Calculated properties

Compound; Symmetry; Case; Functional; Remark; Result; expt.
tetragonal InPt₂Y₂; No. 127; -; PET-MAD-S 1.6 (machine-learned potential); -; lowest optical phonon at the zone centre (negative if imaginary) 35.10 cm⁻¹; -
β-Mo₂O₈Zr; -; -; MACE-MPA-0 (machine-learned potential); -; volume 13.9 Å³/atom; volume 13.00 Å³/atom (diffraction)
YOCl; R-3m; Br substituting for Cl, 1 in 8; DFT (LDA); doubtful: it includes the strain energy of another functional's geometry; substitution energy 0.42 eV; -
tetragonal CoNi₂Ta; No. 119; (1 0 0)-oriented surface, 9.1-Å-thick slab; DFT (LDA); -; density of states within about 0.2 eV of the Fermi level 1.062 states/eV per atom; -
tetragonal V₅W₄; No. 139; titanium substitutional on vanadium (8-fold site), 1 of 15 replaced; hybrid DFT (HSE06); -; density of states within about 0.4 eV of the Fermi level 0.848 states/eV per atom; -
monoclinic AlBaLaS₄; No. 11; tin substitutional on aluminum, 1 of 4 replaced; DFT (r2SCAN); -; "lattice constant a 6.824 Å; lattice constant b 6.774 Å; lattice constant c 8.575 Å; mean distance from the doped site to its 4 nearest neighbours 2.487 Å; change in volume per atom 2.550 %"; -
orthorhombic Au₂CeGe₂; No. 69; -; DFT (PBEsol); -; volume 19.9 Å³/atom; -
monoclinic CdO₆Sr₂Te; No. 12; (0 1 0)-oriented surface, 8.6-Å-thick slab; mBEEF; -; ionization energy 6.42 eV; -
hexagonal Co₃FeNi₃; No. 176; (101̄0)-oriented surface, 11.3-Å-thick slab; DFT (PBEsol); -; work function 4.63 eV; -
tetragonal AlAs₂In₂P; No. 119; (1 0 0)-oriented surface, 8.3-Å-thick slab; DFT (LDA); -; electron affinity 4.19 eV; -
orthorhombic F₈MgSrZn₂; No. 65; (0 1 0)-oriented surface, 10.6-Å-thick slab; vdW-DF3-opt1; doubtful: it includes the strain energy of another functional's geometry; surface energy 0.55 J/m2; -
tetragonal In₄Mn₄Nb₃Ta₅; No. 107; -; DFT (r2SCAN); -; calculated band gap 0.00 eV; -
orthorhombic O₆V₂Zn; No. 38; -; hybrid DFT (HSE06); -; calculated band gap 3.30 eV; O6V2Zn (C2/m): band gap 2.09 eV (powder, diffuse reflectance)
Mg8PdAu2; Immm; (001) surface, 12.5 Å film; DFT (PBEsol); -; density of states within about 0.2 eV of the Fermi level 0.385 states/eV per atom; -
tetragonal Ge₄IrRh; No. 141; -; DFT (r2SCAN); -; energy of formation -0.24 eV/atom; -
rhombohedral AgAu₂RhSc₄; No. 166; (101̄0)-oriented surface, 5.4-Å-thick slab; r²SCAN+SOC; -; work function 3.42 eV; -
orthorhombic La₃NbO₇; No. 63; bismuth substitutional on niobium, 1 of 4 replaced; hybrid DFT (HSE06); -; substitution energy 7.34 eV; -
monoclinic Fe₄Mo₃NbTi₄; No. 10; -; MACE-MPA-0 (machine-learned potential); -; bulk modulus 161 GPa; -
rhombohedral Ca₂LaO₆Ru; No. 148; cobalt substitutional on ruthenium, 1 of 4 replaced; DFT (r2SCAN); doubtful; substitution energy 2.24 eV; -
tetragonal H₂PdRb₂; No. 139; -; GW (G₀W₀@r²SCAN); -; calculated band gap 1.99 eV; -
orthorhombic BiO₄V; -; (0 1 0)-oriented surface, 5.9-Å-thick slab; HISS; -; calculated smallest direct gap 4.734 eV; -
tetragonal FeHf₄Ir₃; No. 139; neutral iron-on-hafnium antisite, 32-atom host supercell, chemical potentials taken from the elemental phases; PET-OMat-S (machine-learned potential); -; defect formation energy 1.75 eV; -
PbSnSSe; Cm; -; DFT (r2SCAN); -; "lattice constant a 7.433 Å; lattice constant b 12.70 Å; lattice constant c 7.385 Å"; -
tetragonal FePtRh₆; No. 123; nickel substitutional on iron, 1 of 4 replaced; MACE-MPA-0 (machine-learned potential); -; substitution energy 0.33 eV; -
SnGe3SeTe3; Pm; neutral Se-on-Te antisite (site 1 of 3), 32-atom cell; hybrid DFT (HSE06); -; "calculated widest gap near the Fermi level 0.597 eV; calculated gap between filled and empty levels 0.597 eV"; -
Ba3Au; R-3m; (11-20) surface, 9.2 Å film; DFT (r2SCAN); -; calculated band gap 0.00 eV; -
rhombohedral ordered CdS₀.₅Te₀.₅; No. 160; (112̄0)-oriented surface, 8.7-Å-thick slab; DFT (r2SCAN); -; electron affinity 3.98 eV; -
trigonal AgIn₃Rh₂Y₃; No. 157; neutral rhodium-on-yttrium antisite, 27-atom host supercell, chemical potentials taken from the elemental phases; hybrid DFT (HSE06); doubtful: it includes the strain energy of another functional's geometry; defect formation energy 2.06 eV; -
hexagonal Pt₂Si₃; No. 194; -; r²SCAN+SOC; -; density of states within about 0.4 eV of the Fermi level 0.255 states/eV per atom; -
triclinic I₄PTa₄Te₁₅; No. 1; -; r²SCAN+D3(BJ); -; "lattice constant a 9.145 Å; lattice constant b 9.193 Å; lattice constant c 9.723 Å"; -
trigonal Co₄FeNi; No. 156; (112̄0)-oriented surface, 7.4-Å-thick slab; DFT (PBEsol); -; work function 4.42 eV; -
BaNiCu2; R-3m; -; PET-OMat-S (machine-learned potential); -; energy of formation 0.00 eV/atom; -